First-principles data

Q: What does PBEsol give for CaTiCl5 (C2/c) (-0.75% uniaxial strain along [001]) (remark: doubtful: the gap is so narrow that the bands may be crossed or inverted)?
A: The calculated band gap is 0.0 eV.

Task: estimate the HSE06@PBE result for Al2O3 (R3m) (+1.5% uniaxial strain along [11-20], other dimensions held).
Answer: calculated band gap 5.6 eV
Measurements on unstrained Al2O3 (hR10, R-3c) find a band gap of 8.7 eV (ceramic, >99% purity).

Task: estimate the revPBE result for orthorhombic CdBa2GeO5 (Pmm2, #25) (at p = 6 GPa).
Answer: calculated band gap 0.0 eV

Q: What does HSE06@PBE give for rhombohedral ordered KCl0.5Br0.5 (R-3m, #166) (+3% [11-20] uniaxial strain, lateral dimensions fixed)?
A: The calculated band gap is 5.5 eV.

Task: estimate the rSCAN result for an atomically thin sheet of GaSe.
Answer: calculated band gap 2.4 eV

Q: What does LDA give for tetragonal AlTi (P4/nmm, #129)?
A: The calculated band gap is 0.0 eV.
Experiment gives AlTi (phase not stated) a band gap of 0 eV (metallic, no gap).

Task: estimate the r2SCAN0 result for orthorhombic AlInSc2N4 (Pmmm, #47).
Answer: calculated band gap 3.0 eV

Task: estimate the PBEsol result for Al6PAs5 (Pm) (-4.5% biaxial strain in the (001) plane, other dimensions held).
Answer: calculated band gap 0.8 eV

Q: What does PBEsol give for monoclinic ordered Hf0.5Ti0.5O2 (P21, #4) (+1.6% equibiaxial strain in (001))?
A: The calculated band gap is 2.5 eV.
Experimentally, Hf0.5Ti0.5O2 (orthorhombic, Pbcn) has an optical gap of 3.42 eV (film, annealed, indirect allowed transition, XPS Hf:Ti 0.38:0.62, optical absorption).

Q: What does GW (G0W0 from PBE) give for cubic PbTiO3 (Pm-3m) (started as Pm-3m)?
A: The calculated band gap is 2.8 eV.

Task: estimate the HSE03 result for orthorhombic HgSO4 (Pmn21, #31).
Answer: calculated band gap 3.0 eV
Measurements on it find a band gap of 4.13 eV (298 K, UV-Vis-NIR transmittance).

Q: What does PBEsol give for monoclinic TaSbO5 (Pm, #6)?
A: The calculated band gap is 1.5 eV.

Q: What does LDA give for tetragonal ZnBAlS4 (I-4, #82)?
A: The calculated band gap is 2.8 eV.

Q: What does HSE06 give for orthorhombic SnHf3O8 (Immm, #71)?
A: The calculated band gap is 4.4 eV.

Q: What does LDA give for HFeS2 (Pnnm)?
A: The calculated band gap is 0.0 eV.

Task: estimate the PBEsol result for monoclinic MoSnTi2S8 (C2/m, #12).
Answer: calculated band gap 0.0 eV

Q: What does HSE06@PBE give for trigonal ordered Cd0.5Zn0.5S (P3m1, #156) (ordered, space group P3m1, 25% unlike pairs)?
A: The calculated band gap is 2.3 eV.

Task: estimate the PBEsol result for tetragonal ordered Hf0.25Zr0.75O2 (P-42m, #111).
Answer: calculated band gap 4.1 eV

Q: What does HSEsol give for trigonal MgGe2WO5 (P3m1, #156)?
A: The calculated band gap is 0.0 eV.

Task: estimate the r2SCAN result for orthorhombic GaAlAsP (Pmm2, #25).
Answer: calculated band gap 1.8 eV

Task: estimate the vdW-DF result for orthorhombic SiO2 (Pbcn, #60) (cell parameters taken from GeO2).
Answer: calculated band gap 2.0 eV
Measurements on unstrained SiO2 (phase not stated) find a band gap of 9.0 eV (300 K).

Q: What does SCAN give for trigonal ZrSiC2 (P3m1, #156)?
A: The calculated band gap is 0.9 eV.

Q: What does PBE give for hexagonal Fe3SSe2 (P-6m2, #187) (uniaxial strain ∥ [1-100]: -1.6%)?
A: The calculated band gap is 0.0 eV.

Task: estimate the PBE+D3 result for Bi6TeSe5 (P3m1) (-0.5% biaxial strain in the (0001) plane).
Answer: calculated band gap 0.0 eV

Q: What does PBE+D3(BJ) give for 3R-NbSe2 (R3m) (-1.5% biaxial strain in the (0001) plane)?
A: The calculated band gap is 0.0 eV.
Experiment gives unstrained NbSe2 (P63/mmc) a band gap of 0 eV (a metal, no gap).

Task: estimate the HSE06@PBE result for an atomically thin sheet of WS2.
Answer: calculated band gap 2.5 eV

Q: What does PBE+D3(BJ) give for TiMoS4 (P2/m) (+3% biaxial strain in the (001) plane, other dimensions held)?
A: The calculated band gap is 0.0 eV.

Q: What does HSE06@PBE give for a sheet of MoS2?
A: The calculated band gap is 2.2 eV.

Task: estimate the r2SCAN+rVV10 result for hexagonal SnIn2ZnO6 (P-6m2, #187).
Answer: calculated band gap 0.0 eV

Task: estimate the PBE result for tetragonal Hf2SrBaO6 (P4/mmm, #123) (uniaxial strain ∥ [110]: -2.4%).
Answer: calculated band gap 3.6 eV

Q: What does WC give for trigonal MgSiN2 (P3m1, #156)?
A: The calculated band gap is 1.5 eV.
In experiments on MgSiN2 (Pna21), the band gap is 5.6 eV (X-ray emission and absorption).

Q: What does LDA give for a sheet of GeSb2SeTe3 (remark: doubtful: the k-points may have missed a band edge, or a crossing of bands)?
A: The calculated band gap is 0.3 eV.